When Sr2Cu2MgO2S2 in I4/mmm, no. 139 is calculated with HSE06 hybrid DFT, the computed band gap is 2.8 eV.
When Ag5Sn in R32, no. 155 (under biaxial strain of +3.6% in the (10-10) plane) is calculated with GGA-PBEsol, the computed band gap is 0.0 eV.
When Cd4Hg2STe5 in P3m1, no. 156 (+2% biaxial strain in (0001), no Poisson relaxation) is calculated with M08-HX, the computed band gap is 2.5 eV.
We ran r2SCAN meta-GGA on CaZnCl4 in I4_1/a, no. 88 and found that its computed band gap is 5.2 eV.
When NbCoGa2 in P4/mmm, no. 123 (uniaxially strained by -1% along [100]) is calculated with r2SCAN meta-GGA, the computed band gap is 0.0 eV.
We ran SOGGA on Na2Pd3 in C2/m, no. 12 and found that its computed band gap is 0.0 eV.
We ran OFR2 on Mg3Pd2In in P4/mmm and found that its computed band gap is 0.0 eV.
We ran HSE06 hybrid DFT on TaHf2W3 in P4/mmm (on the lattice of TaNb2W3) and found that its computed band gap is 0.0 eV.
When In2AlN3 in Pm is calculated with GGA-PBEsol, the computed band gap is 0.4 eV.
We ran HSE06 hybrid DFT on Y4Si3Ge in Cm, no. 8 and found that its computed band gap is 0.0 eV.
We ran HSE06 hybrid DFT on Al2SiS in I-42d (+1% uniaxial strain along [100]) and found that its computed band gap is 1.8 eV.
We ran HSE06 hybrid DFT on SiC3 in P31m, no. 157 and found that its computed band gap is 2.8 eV.
When ZrTaZn in Imma, no. 74 (at the lattice parameters of ZrTaAl) is calculated with GGA-PBEsol, the computed band gap is 0.0 eV.
We ran GGA-PBEsol on Rb4MgP2 in R-3m, no. 166 and found that its computed band gap is 0.4 eV.
When LaNiAl in P4/nmm, no. 129 is calculated with HSE06 hybrid DFT, the computed band gap is 0.0 eV. As measured, LaNiAl (phase not stated) has a band gap of 0 eV (a metal, no gap).
When AgAlS2 in Pna21 (at 6 GPa) is calculated with DD-RSH-CAM, the computed band gap is 4.2 eV. In the lab, AgAlS2 (I-42d) at ambient pressure shows a band gap of 3.13 eV (single crystal, room-temperature gap).
We ran PBEsol+D3 on Al3As2Sb in Imm2 (+4.5% biaxial strain in the (010) plane) and found that its computed band gap is 0.8 eV.
When orthorhombic CsPbBr3 (+2.4% [100] uniaxial strain, lateral dimensions fixed) is calculated with r2SCANh+SOC, the computed band gap is 3.3 eV.
When AlBP2 in Pmn2_1, no. 31 is calculated with HSE06 hybrid DFT, the computed band gap is 1.3 eV.
When HgIn4P4Se in R3m is calculated with optB86b-vdW, the computed band gap is 0.2 eV.
When Nb8MoW in P-1, no. 2 is calculated with HSE12s, the computed band gap is 0.0 eV.
We ran RS-DDH on Ba2CuO2F in R-3m, no. 166 and found that its computed band gap is 4.9 eV.
We ran HSE06 hybrid DFT on HfWCu4 in F-43m, no. 216 and found that its computed band gap is 0.0 eV.
We ran vdW-DF3-opt1 on CoPO4 in C2/m, no. 12 and found that its computed band gap is 1.3 eV.
When Al2Ga2SbAs3 in Pmm2, no. 25 is calculated with HSE06 hybrid DFT, the computed band gap is 1.2 eV.
We ran r2SCAN meta-GGA on HgMn3STe3 in C2, no. 5 and found that its computed band gap is 0.7 eV.
When W in Ibam, no. 72 is calculated with HSE06 hybrid DFT, the computed band gap is 0.0 eV. As measured, W (Im-3m) has a band gap of 0 eV (a metal, no gap).
When WCo2Cu in I4/mmm, no. 139 is calculated with HSE06 hybrid DFT, the computed band gap is 0.0 eV.
We ran evGW0@PBEsol on Ca2BiSbO6 in R-3, no. 148 and found that its computed band gap is 4.1 eV.
When SrPdZn4 in F-43m, no. 216 (at the lattice parameters of SrPdAu4) is calculated with HSE06 hybrid DFT, the computed band gap is 0.0 eV.
We ran HSE06 hybrid DFT on PtAu2Zn3 in P4/mmm, no. 123 (at the lattice parameters of NiAu2Zn3) and found that its computed band gap is 0.0 eV.
When Au2Al2SeS3 in Pm, no. 6 is calculated with r2SCAN+D3(BJ), the computed band gap is 1.7 eV.